crystal, space group, case, measured, theory, volume [Å^3/atom]
MgHgSe2, I-42d, -, -, r2SCAN, 27.8
monoclinic CuAg2NbS3Te, "Cm, monoclinic", "Cm ordering, 50% unlike pairs", -, HSE06, 27.0
Na2LiTiCl6, P-3m1, -, -, r2SCAN, 25.6
tetragonal Zr4MoC4, "I4/m, tetragonal", -, -, PBEsol, 13.3
rhombohedral As2SSe2, "R-3m, rhombohedral", -1.2% [11-20] uniaxial strain, -, r2SCAN+D3(BJ), 21.8
orthorhombic N, "Cmcm, orthorhombic", at a pressure of 4.5 GPa, -, rev-vdW-DF2, 14.1
cubic Nb3Au, "Pm-3n, cubic", +1.5% [001] uniaxial strain, unstrained Nb3Au (Pm-3n): volume = 17.66 Å³/atom (diffraction), PET-OMat-S (machine-learned potential), 18.1
rhombohedral W4Mn3, "R-3m, rhombohedral", -, -, SevenNet-0 (machine-learned potential), 14.6